Calculated properties

AlW2N in P63/mmc | PET-OMat-S (machine-learned potential) | bulk elastic modulus 242 GPa
NiGeS2 in P-3m1, on the lattice of NiPtS2 | RPBE | mean density of states in a window of roughly ±0.2 eV centred on E_F 0.596 states/eV per atom | average Fermi velocity 4.499 10⁵ m/s
Si4GeC3 in P-43m, -2% uniaxial strain along [111] | PBE | average volume per atom 13 Å³ per atom
VZrSiGe in Pmm2, at 5 GPa | PET-MAD-S 1.6 (machine-learned potential) | average volume per atom 16 Å³ per atom
Ca3CTe in Pm-3m | PBEsol+D3(BJ) (remark: without LO-TO splitting) | highest Γ-point phonon frequency 379 cm-1
ZnSrAsF in P4/nmm | PBE+D4 | average volume per atom 19 Å³ per atom
Ni5Pt3PdFe3 in Pmmm | MACE-MPA-0 (machine-learned potential) | G_H 87.80 GPa | Young's modulus (Voigt–Reuss–Hill average) 231.1 GPa | isotropic Poisson ratio (VRH) 0.316 | longitudinal acoustic velocity (polycrystalline average) 5.150 km/s | isotropic aggregate V_S 2.672 km/s | Debye characteristic temperature from elastic data 379.0 K
AlGa2N3 in P3m1, at 4 GPa | HSE06@PBE | theoretical energy gap 3.8 eV; vs experiment: AlGa2N3 (alloy, P63mc): band gap = 4.09 eV (film, photoluminescence peak)
In2YAlO6 in P3m1, at 9 GPa | LDA (remark: doubtful) | direction-averaged hole mass m_h (harmonic mean) 6.600 mₑ
ZrHfN2 in P-6m2, +1.5% biaxial strain in the (10-10) plane | r2SCAN | theoretical energy gap 0.0 eV
Sb2Te3 in R-3m, +3% biaxial strain in the (0001) plane | PBE+D3(BJ) | theoretical energy gap 0.0 eV; vs experiment: unstrained Sb2Te3 (tetradymite, R-3m): band gap = 0.3 eV (298 K)
Ni2RuSi in Fm-3m, on the lattice of RuNi2Ge | PBE | mean density of states in a window of roughly ±0.2 eV centred on E_F 1.295 states/eV per atom | average Fermi velocity 1.667 10⁵ m/s | highest spin magnetic moment among all atomic sites 0.000 μB
Sn4C3Ge in P3m1, +2% uniaxial strain along [1-100] | rev-vdW-DF2 | mean density of states in a window of roughly ±0.2 eV centred on E_F 0.214 states/eV per atom | strain energy per atom 1.626 meV/atom | axial stress under uniaxial loading (tensile positive) 1.780 GPa
W4S3Se4Te in Cm, +1.6% uniaxial strain along [010] | GFN1-xTB (tight binding) (remark: doubtful: it relaxed to a cell whose proportions differ from the given one's by over 8%) | electron effective mass m* 0.69 mₑ
δ-CuTi in P4/mmm, +2.4% uniaxial strain along [100] | r2SCAN | mean density of states in a window of roughly ±0.2 eV centred on E_F 1.050 states/eV per atom | average Fermi velocity 4.241 10⁵ m/s | strain energy per atom -2.648 meV/atom | axial stress under uniaxial loading (tensile positive) -1.033 GPa
GaInP2 in P4/mmm | PW91 | average volume per atom 21 Å³ per atom
CuBa2S3 in P-6 | PBEsol (remark: doubtful: it includes the strain energy of another functional's geometry) | ΔH_f -1.1 eV/atom
tetragonal lanthanum oxychloride in P4/nmm | PBE | average volume per atom 20 Å³ per atom; vs experiment: volume = 19.47 Å³/atom (293 K, diffraction)
cobalt aluminide in R-3m, +1% biaxial strain in the (0001) plane | PBEsol | mean density of states in a window of roughly ±0.2 eV centred on E_F 0.786 states/eV per atom | average Fermi velocity 2.717 10⁵ m/s | spin polarization near E_F -45.69 % | highest spin magnetic moment among all atomic sites 1.540 μB
Cd3SeTe2 in P3m1 | PBE+D3 | average volume per atom 33 Å³ per atom
Al2LaYO6 in R3, on the lattice of YLuAl2O6 | r2SCAN | avg. NN distance r_NN 1.973 Å | La-site bond length averaged over the 6 nearest neighbours 2.501 Å
NbTaO5 in Pm, at 8 GPa | GW (G0W0 from PBE) | theoretical energy gap 3.9 eV
LiAgIn2Se4 in I-4 | PBEsol | average volume per atom 27 Å³ per atom
Ti2SrCaO6 in P4mm, -1.5% biaxial strain in the (001) plane | PBE | average volume per atom 12 Å³ per atom